Computed values

Q: What does HSE06 hybrid DFT give for a titanium-on-indium substitution in wurtzite indium(III) phosphide (substituted fraction x = 1/24)?
A: The calculated gap between filled and empty levels is 1.541 eV, the net spin moment of the cell is 1 μB and the largest spin moment on one atom is 0.857 μB.

Q: What does HSEsol give for Cu2Te2O5Cl2 in P-4 (remark: not the ground state)?
A: The calculated gap between filled and empty levels is 2.985 eV and the largest spin moment on one atom is 0.724 μB.
In the lab, it shows an ordered moment of 0.88 μB (single crystal, for Cu, 2 K, single-crystal neutron diffraction with polarimetry).

Task: estimate the DD-r2SCANH result for a neutral antimony-site vacancy in ordered AlP0.8Sb0.2 in I-4 (40-atom simulation cell).
Answer: calculated gap between filled and empty levels 1.154 eV, net spin moment of the cell 1 μB and largest spin moment on one atom 0.060 μB

Q: What does sX-LDA give for rubidium copper trichloride in C2/c?
A: The calculated gap between filled and empty levels is 4.267 eV and the largest spin moment on one atom is 0.778 μB.

Task: estimate the r2SCAN meta-GGA result for a lead-on-gallium substitution in Ga6Ge5 in R-3c (substituted fraction x = 1/36).
Answer: calculated gap between filled and empty levels 0.000 eV

Task: estimate the HSE06 hybrid DFT result for CdHg5Te6 in P3m1.
Answer: calculated gap between filled and empty levels 0.074 eV

Q: What does GGA-PBEsol give for Ge8SSe6Te in P1?
A: The calculated gap between filled and empty levels is 0.119 eV.

Task: estimate the DD-RSH-CAM result for a silver-on-zinc substitution in B2BaO6Zn2 in P-1 (substituted fraction x = 1/6).
Answer: calculated gap between filled and empty levels 3.824 eV, net spin moment of the cell 1 μB and largest spin moment on one atom 0.546 μB

Q: What does HSE06 hybrid DFT give for KVS2O8 in R-3?
A: The calculated gap between filled and empty levels is 3.340 eV and the largest spin moment on one atom is 1.867 μB.

Task: estimate the rev-vdW-DF2 result for a tin-on-aluminum substitution (site 1 of 3) in Al3As8Ga2In3 in Cm (substituted fraction x = 1/9).
Answer: calculated gap between filled and empty levels 0.000 eV

Task: estimate the HSE06 hybrid DFT result for SbTe in P-3m1.
Answer: calculated gap between filled and empty levels 0.102 eV

Task: estimate the HSE06 hybrid DFT result for a neutral hafnium-site vacancy (10-fold site) in a sheet of Hf3Se2 (20-atom simulation cell).
Answer: calculated gap between filled and empty levels 0.000 eV

Q: What does HSE06 hybrid DFT give for C substituting for N (next to 3 W and 3 Y) in YWN2 in Pnma (1 in 16)?
A: The calculated gap between filled and empty levels is 0.000 eV.

Task: estimate the rVV10 result for In2Ga2AlSb5 in I-4m2.
Answer: calculated gap between filled and empty levels 0.000 eV

Task: estimate the DFT-LDA result for a germanium-on-arsenic substitution (next to 2 Nb and 4 Ta) in As3Nb2P3Ta3V in C2 (11.1% Ge substitution).
Answer: calculated gap between filled and empty levels 0.000 eV

Task: estimate the r2SCAN meta-GGA result for a germanium-on-gallium substitution in chalcopyrite In0.5Ga0.5As (25% Ge substitution).
Answer: calculated gap between filled and empty levels 0.000 eV

Q: What does DFT-LDA give for a copper-on-tin substitution in Hg3S4Sn in I-42m (substituted fraction x = 1/4)?
A: The calculated gap between filled and empty levels is 0.000 eV.

Q: What does r2SCAN meta-GGA give for a neutral indium-site vacancy (site 2 of 7) in As6GaIn7Sb2 in Pm (32-atom simulation cell) (remark: doubtful: the moment doesn't fit the electron count, so bands are partly filled on this k-mesh)?
A: The calculated gap between filled and empty levels is 0.000 eV.

Task: estimate the GGA-PBEsol result for a neutral phosphorus-site vacancy (site 1 of 3) in Al2Ga4N3P3 in R3 (24-atom simulation cell).
Answer: calculated gap between filled and empty levels 0.000 eV

Q: What does DFT-LDA give for a boron-on-silicon substitution (site 4 of 8) in GeSi4Sn in Pm (substituted fraction x = 1/16)?
A: The calculated gap between filled and empty levels is 0.000 eV.

Task: estimate the WC result for a neutral S-on-Ti antisite in a sheet of TiS3 (32-atom cell).
Answer: calculated gap between filled and empty levels 0.142 eV

Task: estimate the r2SCAN+D3(BJ)-ATM result for N substituting for O (site 3 of 7) in La2Zr2GeO9 in C2/m (1 in 18).
Answer: calculated gap between filled and empty levels 1.453 eV

Task: estimate the GGA-PBEsol result for a neutral silicon-site vacancy (site 5 of 8) in GeSi11 in Fmm2 (36-atom simulation cell) (remark: doubtful: the moment doesn't fit the electron count, so bands are partly filled on this k-mesh).
Answer: calculated gap between filled and empty levels 0.000 eV

Q: What does HSE06 hybrid DFT give for a neutral interstitial lithium atom in O6RuScSr2 in R-3 (30-atom simulation cell) (remark: not the ground state)?
A: The calculated gap between filled and empty levels is 0.000 eV, the net spin moment of the cell is 8 μB and the largest spin moment on one atom is 1.750 μB.

Q: What does DFT-LDA give for a neutral bismuth-site vacancy in Al2Bi2O7Sr in R32 (48-atom simulation cell)?
A: The calculated gap between filled and empty levels is 0.000 eV.

Task: estimate the HSE06 hybrid DFT result for Li substituting for Sn in rock-salt SnSe in Fm-3m (1 in 16).
Answer: calculated gap between filled and empty levels 0.000 eV

Q: What does GGA-PBEsol give for neutral phosphorus on the nitrogen site (next to 2 Al and 2 In) in Al2In5N2P5 in Imm2 (28-atom simulation cell)?
A: The calculated gap between filled and empty levels is 0.174 eV.

Q: What does rVV10 give for a zinc-on-gallium substitution in ordered Ga0.5Al0.5Te in P-6m2 (substituted fraction x = 1/8)?
A: The calculated gap between filled and empty levels is 0.000 eV.

Task: estimate the DD-r2SCANH result for P substituting for S (site 1 of 6) in HfZrTiS6 in P3m1 (1 in 24).
Answer: calculated gap between filled and empty levels 0.000 eV

Q: What does GGA-PBEsol give for a tin-on-selenium substitution (site 2 of 3) in copper selenophosphate in Pmn21 (substituted fraction x = 1/16)?
A: The calculated gap between filled and empty levels is 0.000 eV.

Task: estimate the HSE06 hybrid DFT result for a chromium-on-vanadium substitution in calcium metavanadate in C2/m (16.7% Cr substitution).
Answer: calculated gap between filled and empty levels 3.289 eV, net spin moment of the cell 1 μB and largest spin moment on one atom 0.855 μB

Q: What does HSE06 hybrid DFT give for a neutral interstitial oxygen atom in Cl4CrLi2 in C2/c (28-atom simulation cell) (remark: not the ground state)?
A: The calculated gap between filled and empty levels is 2.104 eV, the net spin moment of the cell is 14 μB and the largest spin moment on one atom is 3.607 μB.